Ba2CaMoO6 (C2/m); r²SCAN; average volume per atom: 14.8 Å^3/atom; vs expt.: Ba2CaMoO6 (Fm-3m): volume 14.71 Å³/atom (diffraction)
ruthenium monosilicide (C2/m); r²SCAN; average volume per atom: 12.7 Å^3/atom
orthorhombic NdCoO3 (Pnma); r²SCAN+U; average volume per atom: 10.8 Å^3/atom; vs expt.: NdCoO3 (Pm-3m): volume 10.72 Å³/atom (diffraction)
MgNi2Ga2 (P-3m1); r²SCAN; average volume per atom: 14.3 Å^3/atom
TlGdOSe (P4/nmm); r²SCAN+rVV10; average volume per atom: 22.2 Å^3/atom
Sc2Hf3Co2 (C2/m); r²SCAN; average volume per atom: 19.3 Å^3/atom
C8H10Br2CdN6O2 (P-1); r²SCAN+rVV10; average volume per atom: 11.2 Å^3/atom
SrAlGe (P-6m2); r²SCAN; average volume per atom: 25.4 Å^3/atom
Mn2Pd8S (Immm); r²SCAN; average volume per atom: 15.2 Å^3/atom
PdAuZn4 (C2/m); r²SCAN; average volume per atom: 15.6 Å^3/atom
CaYGa3 (Cmcm); r²SCAN; average volume per atom: 22.8 Å^3/atom
Pd5CuAs (P4/mmm); r²SCAN; average volume per atom: 15.2 Å^3/atom
Sc2Rh5GeB2 (P4/mbm); r²SCAN; average volume per atom: 13.1 Å^3/atom
Y4Ir3Au (P4/mmm); r²SCAN; average volume per atom: 20.7 Å^3/atom
CuFeSe4 (P2_1/c); r²SCAN; average volume per atom: 19.2 Å^3/atom
YbFeF6 (R-3); r²SCAN+U; average volume per atom: 15.4 Å^3/atom
Ti2Rh4Zn3 (P-3m1); r²SCAN; average volume per atom: 13.9 Å^3/atom
NiRhAs6 (C2/m); r²SCAN; average volume per atom: 18.7 Å^3/atom
CaMg8Ga4 (I4/mmm); r²SCAN; average volume per atom: 20.9 Å^3/atom
Hf3NbCo8 (R3m); r²SCAN; average volume per atom: 13.5 Å^3/atom
NiAuBi (F-43m); r²SCAN; average volume per atom: 19.8 Å^3/atom
C4H3N3O4Zn (Pca21); r²SCAN+rVV10; average volume per atom: 11.3 Å^3/atom; vs expt.: volume 11.68 Å³/atom (123 K, diffraction)
Mn2Pd2Au3 (C2/m); r²SCAN; average volume per atom: 16.0 Å^3/atom
Ni3Rh (I4/mmm); r²SCAN; average volume per atom: 11.5 Å^3/atom